Computed values

Crystal, Symmetry, Method, Mn⁴⁺ R-line energy [eV]
magnesium indium aluminum oxide MgInAlO₄, P2/m, "a hybrid's calculation of manganese's light (HSE06 ΔSCF on r²SCAN+U's structure, scaled to measurement)", 1.96